Calculated properties

With r2SCAN+DMFT at 600 K, we obtain for Ca2MnF6 in I4/mmm (double counting: following, kelvin: 600) a smaller of the magnetic-ion shares of the valence and conduction band edge states in DMFT, taken as 0 when no gap exists or a wide band sets it of 90 %.
Calculations on V on Ge's site in BaGe4O9 in P321 with r2SCAN, against HSE06's band edges yield a donor ionization energy of 2.24 eV, an energy of the defect's acceptor level (E_VBM = 0) of 4.48 eV and a deepest defect level measured from the nearest band edge of 2.24 eV.
Calculations on TaSb3O7 in P21 with hybrid DFT (HSE06) yield a HSE06 conduction-band complexity factor of 1.1, a HSE06 electron effective mass along the lightest direction of 0.52 mₑ, a maximum eigenvalue of the electron effective mass tensor at the HSE06 level of 1.51 mₑ, a smallest HSE06 direct gap between the first and second conduction bands near the band edge of 0.22 eV, an assured electron Fermi-surface complexity factor Nv*K* at the HSE06 level of 1.1 and an assured electron DOS mass mde calculated with the HSE06 hybrid functional of 0.79 mₑ.
With hybrid DFT (HSE06), we obtain for Lu(SeO3)F in No. 11 a formation energy per atom of -2.44 eV/atom.
Calculations on HgGeTe(0001) in No. 156 with r2SCAN+rVV10 yield a surface energy γ of 0.36 J/m².
Experimentally, PtPb (P63/mmc) has a formation enthalpy of -69 kJ/mol (give or take 0.034, by direct synthesis calorimetry). Calculations on PtPb in No. 194 with DFT (r2SCAN) yield a formation energy per atom of -0.30 eV/atom.
Calculations on Ca4Zr4Ge7O24(CO4) in No. 1 with hybrid DFT (HSE06) yield a calculated energy gap of 5.70 eV.
Calculations on NbV3Se8 in No. 187 with r2SCAN+rVV10 yield a theoretical density of 5.79 g/cm3, a decomposition energy (negative if stable) of 29 meV per atom, a cohesion energy of 4.48 eV/atom and a DOS at the Fermi level of 0.12 per eV per atom.
With DFT (r2SCAN), we obtain for Sr2FeTaO6 in No. 14 a degree of elongation of the equilibrium particle shape of 1.02, an equilibrium crystal shape (ECS) flatness of 1.01, a fraction of the Wulff shape covered by the predominant {hkl} family of 23 %, an average surface energy of the equilibrium crystal shape of 1.289 J/m², a formation energy of a 5 nm nanoparticle of -2.815 eV/atom and a sphericity (Wulff construction) of 0.95.
With r2SCAN, against HSE06's band edges, we obtain for the point defect Ag_{i} in Lu2Mo4O15 in No. 14 a donor ionization energy of 0.23 eV and a deepest defect level measured from the nearest band edge of 1.14 eV.
Calculations on the point defect C_{i} in Mo3Zn2N in No. 213 with DFT (r2SCAN) (remark: with one N atom pushed out of its site) yield a binding energy Eb of one inserted C atom of -3.14 eV and an effective volume of one added carbon atom of 11.7 Å3.
Calculations on the neutral point defect V_{Pd} in La3Pd3Al in No. 63 (Pd-rich conditions) with DFT (r2SCAN) yield a ΔEf of 2.02 eV.
With G0W0@r2SCAN (with r2SCAN's spin-orbit coupling added), we obtain for SrGa2Se4 in Cccm a calculated min. direct gap (G0W0, incl. SOC) of 3.46 eV and a calculated difference between the direct and fundamental band gaps (G0W0+SOC) of 0.10 eV.
Calculations on InAsS4(001) in No. 82 with r2SCAN+rVV10 yield a surface energy γ of 0.41 J/m².
Calculations on Sc2NiAl4Si2 in No. 139 with r2SCAN+rVV10 yield a bulk modulus of 111 GPa.
Calculations on TaCoB2 in Pnma with DFT (r2SCAN) yield a modulus of elasticity in shear of 194 GPa and a tensile modulus of 482 GPa.
With DFT-PBEsol, we obtain for Pt3Sn2Sb4 in Pm a mean atomic volume of 23.3 A^3/atom.
With DFT (r2SCAN), we obtain for RbYS2(10-14) in No. 166 an ionisation energy of 4.76 eV.
With r2SCAN+rVV10, we obtain for CdZn3Se4 in No. 121 a net magnetization of 0.00 μB/atom.
With r2SCAN+rVV10, we obtain for Sc11Ge10 in No. 139 a formation energy per atom of -0.92 eV/atom.
With r2SCAN+rVV10, we obtain for Pr3TaO4Cl6 in P63/m a theoretical density of 5.24 g/cm3 and a decomposition energy (negative if stable) of 8 meV per atom.
Calculations on the point defect Ni_{i} in Ag2BeSiS4 in No. 82 with r2SCAN, against HSE06's band edges yield a donor ionization energy of 2.17 eV and a deepest defect level measured from the nearest band edge of 1.22 eV.
Calculations on ErAsSe in No. 62 with DFT (r2SCAN) yield a modulus of elasticity in shear of 56 GPa and a tensile modulus of 136 GPa.
With r2SCAN+rVV10, we obtain for Mo3N2(130) in No. 71 a work function Φ of 3.95 eV.
With DFT (r2SCAN), we obtain for the (11-20) surface of NaAu31S16 in R-3m (remark: perhaps lowered by a distortion) a surface energy γ of 0.53 J/m².
With DFT (r2SCAN), we obtain for La16SnSi23O72 in No. 8 a theoretical density of 4.22 g/cm3, a decomposition energy (negative if stable) of 57 meV per atom and a cohesion energy of 6.68 eV/atom.
With hybrid DFT (HSE06), we obtain for BaY6Si3B6O24F2 in No. 156 a calculated minimum direct band gap of 7.12 eV, a calculated band-gap energy (incl. SOC) of 7.10 eV, a theoretical density of 4.49 g/cm3 and a decomposition energy (negative if stable) of 8 meV per atom.
Calculations on CaMnCl4 in No. 13 with r2SCAN+U+rVV10 (remark: the magnetic order is undecided) yield a largest atomic magnetic moment of 4.49 μ_B, a spontaneous magnetization of 0.00 T and an E(lowest non-FM order) − E(FM) of 0.0 meV per magnetic atom.
Calculations on Zn5Al2S8 in No. 119 with DFT (r2SCAN) yield a hydrogenic donor ionization energy ED of 51.9 meV, a donor Bohr radius of 16.7 angstrom and an effective static dielectric constant seen by a point charge of 8.3.
Calculations on K3ScSi2O7 in No. 194 with r2SCAN+rVV10 yield a formation energy per atom of -2.96 eV/atom.
Experiment gives V2O5 (Pmmn) a formation enthalpy of -1600 kJ/mol (298 K). Calculations on alpha-V2O5 in No. 59 with DFT (r2SCAN) yield a formation energy per atom of -2.47 eV/atom.
With DFT (r2SCAN), we obtain for Sc2VTe4 in No. 8 a net magnetization of 0.00 μB/atom.